| Formula | Symmetry | Case | Functional | Remark | Result | experimental value |
|---|---|---|---|---|---|---|
| Rb2O2 (rubidium peroxide) | Immm | - | HSE06 | - | calculated bandgap 3.40 eV | - |
| CsY2Pb2 | I4/mmm | (001) surface | PBE | - | E_vac − E_F 2.46 eV | - |
| AlAs:Be (45% GaAs, [Be] = 10^19.55 cm⁻³, growth temperature 900 °C, anion share 0.7) | - | - | HSE (33% exact exchange) defect energies in mass action | - | log10 p (cm^-3) 19.53; chemical-potential supersaturation -0.0147 eV | - |
| Li15Mg2Ga15O32 | R-3m | - | r2SCAN | - | density ρ 5.03 g/cm³; energy above the convex hull of competing phases 38 meV/atom; E_coh 4.71 eV atom⁻¹ | - |
| gate stack of 2 nm HfO2 on 1.3 nm SiO2 with isolated Zr dopants in the HfO2 | - | - | HSE06 trap levels in multiphonon rate equations with Poisson's equation | - | common logarithm of the drift in threshold voltage in mV -0.815 | - |
| GaAs (gallium(III) arsenide) | - | (110) facet | r²SCAN+rVV10 | - | surface energy σ 0.86 J/m² | surface energy 0.76 J/m² ((110) face, fracture surface energy) |
| Zn2ZrTiN4 | Pc | - | HSE06+D3 | - | volume per atom 11.1 Å3/atom | - |
| NdRu2P2 | I4/mmm | - | r2SCAN | - | E_form -1.11 eV atom⁻¹ | - |
| CsPt2 | Cmmm | - | PBE | - | E_form 0.10 eV atom⁻¹ | - |
| Au2ZrSn | Fm-3m | - | r2SCAN | - | density ρ 12.55 g/cm³; E_coh 4.30 eV atom⁻¹; DOS at the Fermi level 0.349 per eV per atom | - |
| SnB2O3F2 | P31m | - | r²SCAN+rVV10 | - | density ρ 4.60 g/cm³; energy above the convex hull of competing phases -32 meV/atom; E_coh 5.87 eV atom⁻¹ | - |
| YZrNi2 | Pmmn | interstitial He | r2SCAN | - | binding energy of an extra helium atom to the host lattice -1.64 eV; volume change on inserting one He atom 7.7 Å3; ΔM_tot of the cell on adding one He atom 0.00 μ_B | - |
| CsPd2P2 | I4/mmm | (103) facet | r²SCAN+rVV10 | - | E_vac − E_F 3.89 eV | - |
| inverse perovskite LiSrH3 | Pm-3m | - | r2SCAN | - | magnetic moment 0.00 μB/atom | - |
| Ba2CuO2I | Pmmn | - | r2SCAN | - | volume per atom 29.9 Å3/atom | Ba2CuO2I (P21/m): volume 28.10 Å³/atom (diffraction) |
| TlBiO2 | P21/m | - | r²SCAN+rVV10 | - | E_form -1.10 eV atom⁻¹ | - |
| Sn2TaO4Cl | P4/mmm | - | r2SCAN | - | magnetic moment 0.00 μB/atom | - |
| LaYRu3Ir | P-3m1 | (10-10) facet | PBE | - | surface energy σ 1.68 J/m² | - |
| NaAg2BiCl6 | R-3 | (0001) facet | HSE06, with the vacuum from r²SCAN+rVV10 | - | HSE06 ionisation potential (IP) 8.20 eV; electron affinity (EA) from the HSE06 hybrid functional 3.88 eV | - |
| ThPtSn | F-43m | (100) facet | r²SCAN+rVV10 | - | surface energy σ 1.49 J/m² | - |
| LuSF | P4/nmm | - | r2SCAN | - | magnetic moment 0.00 μB/atom | - |
| Pt3Al | Fm-3m | (111) facet | r2SCAN | - | surface energy σ 1.33 J/m² | - |
| AcUO4 | P4/mmm | - | r2SCAN | - | E_form -3.62 eV atom⁻¹ | - |
| X1-thulium oxyorthosilicate | - | - | B3LYP | - | E_form -3.68 eV atom⁻¹ | - |
| GaGe14VO32 | Cm | (010) surface | r²SCAN+rVV10 | - | E_vac − E_CBM (semilocal DFT) 7.21 eV; semilocal IP 8.37 eV | - |
| La3Mg3Ni2Au | P-62m | (21-31) facet, no spin | r2SCAN | - | surface energy σ 0.96 J/m² | - |
| Sr3Zr2O7 | I4/mmm | (001) facet | r2SCAN | - | surface energy σ 0.90 J/m² | - |
| YScGeI | P3m1 | - | r2SCAN | the magnetic order is undecided | magnetic moment 0.00 μB/atom | - |
| ZnP2H2 | C2 | - | HSE06 | - | calculated E_g (direct) 2.74 eV | - |
| Cu2MnAl Heusler alloy | - | - | r2SCAN | - | E_form -0.23 eV atom⁻¹ | - |
| MoTe2:Nb (15% MoSe2, [Nb] = 10^19.4 cm⁻³, growth temperature 675 °C, anion share 0.1) | - | - | HSE06 defect energies in mass action | - | log10 p (cm^-3) 18.78; chemical-potential supersaturation -0.542 eV | - |
| Ba4La2NiO8 | I4/mmm | - | r2SCAN | - | calculated bandgap 0.26 eV | - |